First-principles data

When TiPdAu (Cmmm) (1 + 1 superlattice) is calculated with SevenNet-0 (machine-learned potential), the ΔEf is -0.55 eV atom⁻¹. When CoGaMnMo (F-43m, no. 216) is calculated with MACE-MPA-0 (machine-learned potential), the ΔEf is -0.09 eV atom⁻¹. When CdPbZr₆ (P4/mmm, no. 123) ((1+1) SL) is calculated with PET-MAD-S 1.6 (machine-learned potential), the ΔEf is -0.16 eV atom⁻¹. When AuCuHf₂Sc₄ (Pmmm, no. 47) ((2+2) SL) is calculated with BEEF-vdW, the ΔEf is -0.23 eV atom⁻¹. When SrCaMgPAs (Cmc21) is calculated with PBEsol, the ΔEf is -1.09 eV atom⁻¹. When PbZr3 (I4/mmm) is calculated with r2SCAN, the ΔEf is -0.22 eV atom⁻¹. When AuFS (C2/m, no. 12) is calculated with r²SCAN+D3(BJ), the ΔEf is -0.48 eV atom⁻¹. When Ta₂W (P4/mmm, no. 123) is calculated with MS-B86bl (remark: doubtful: it includes the strain energy of another functional's geometry), the ΔEf is -0.06 eV atom⁻¹. We ran PBEsol on Ag₄AsBi₂PSr₄ (P3m1, no. 156) ((2+2) SL) and found that its ΔEf is -0.65 eV atom⁻¹. When Cu₃Pt (Pm-3m, no. 221) is calculated with RPA@PBEsol (remark: doubtful: it includes the strain energy of another functional's geometry), the ΔEf is -0.15 eV atom⁻¹. Measurements on Cu3Pt (Pm-3m) find a formation enthalpy of -0.112 eV per atom. We ran PBEsol on GeLiLuPd (F-43m, no. 216) and found that its ΔEf is -0.75 eV atom⁻¹. We ran BEEF-vdW on AuCuNi₂Sn₈ (P4/mmm, no. 123) ((2+2) SL) (remark: doubtful: it includes the strain energy of another functional's geometry) and found that its ΔEf is -0.05 eV atom⁻¹. We ran PET-OMAD-S (machine-learned potential) on Ta3Nb3GaPt (R-3) (2 + 2 superlattice) and found that its ΔEf is -0.32 eV atom⁻¹. We ran AM05 on CoCuMo₂ (Pmm2, no. 25) (remark: doubtful: it includes the strain energy of another functional's geometry) and found that its ΔEf is 0.13 eV atom⁻¹. When CdTi2Si (R-3m) is calculated with PET-OMAD-S (machine-learned potential), the ΔEf is -0.12 eV atom⁻¹. We ran MACE-MPA-0 (machine-learned potential) on AlGaO₃ (R3c, no. 161) and found that its ΔEf is -2.58 eV atom⁻¹. When BeCaHSb (P3m1, no. 156) is calculated with RPA@r²SCAN, the ΔEf is -0.65 eV atom⁻¹. We ran r2SCAN on Pd6AlIn (Fm-3m) (1 + 1 superlattice) and found that its ΔEf is -0.53 eV atom⁻¹. When CoIr₄NiSi₄ (P-3m1, no. 164) ((2+2) SL) is calculated with PBEsol, the ΔEf is -0.60 eV atom⁻¹. When Co₄FeGa₂Zn (P4/mmm, no. 123) is calculated with r2SCAN (remark: doubtful), the ΔEf is -0.14 eV atom⁻¹. We ran r2SCAN on InNb₆Tl (Pm-3, no. 200) ((1+1) SL) and found that its ΔEf is 0.04 eV atom⁻¹. When CuP₂Zr₂ (P6₃/mmc, no. 194) is calculated with MS2 (remark: doubtful: it includes the strain energy of another functional's geometry), the ΔEf is -1.08 eV atom⁻¹. When AlCu₂InV₂ (P4mm, no. 99) ((1+1) SL) is calculated with PET-OMat-S (machine-learned potential), the ΔEf is -0.06 eV atom⁻¹. When AgLa₄MgPb₂ (P4/mmm, no. 123) ((3+3) SL) is calculated with PET-MAD-S 1.6 (machine-learned potential) (remark: doubtful: it relaxed to a cell whose proportions differ from the given one's by over 8%), the ΔEf is -0.50 eV atom⁻¹. We ran r2SCAN on Ca4LaLuGe2N2 (P4/mmm) (2 + 2 superlattice) and found that its ΔEf is -1.08 eV atom⁻¹. When SnTi₆Zn (P4/mmm, no. 123) ((1+1) SL) is calculated with TPSS (remark: doubtful: it includes the strain energy of another functional's geometry), the ΔEf is -0.22 eV atom⁻¹. When Al₃CuScTi (P-6m2, no. 187) ((2+2) SL) is calculated with LDA (remark: doubtful: it includes the strain energy of another functional's geometry), the ΔEf is -0.38 eV atom⁻¹. We ran TM on CsSnClBr2 (Amm2) (remark: doubtful: it includes the strain energy of another functional's geometry) and found that its ΔEf is -1.47 eV atom⁻¹. When Co₂CuFe₂Ga₂Ni (P-4m2, no. 115) is calculated with PBEsol, the ΔEf is -0.15 eV atom⁻¹. When NbNiPd (Pmmm, no. 47) ((1+1) SL) is calculated with MS-PBEl (remark: doubtful: it includes the strain energy of another functional's geometry), the ΔEf is -0.33 eV atom⁻¹. When AgBPt (P-3m1, no. 164) ((4+4) SL) is calculated with LDA, the ΔEf is 0.24 eV atom⁻¹. When CoRhZr₄ (P4/mmm, no. 123) ((1+1) SL) is calculated with SOGGA (remark: doubtful: it includes the strain energy of another functional's geometry), the ΔEf is -0.34 eV atom⁻¹.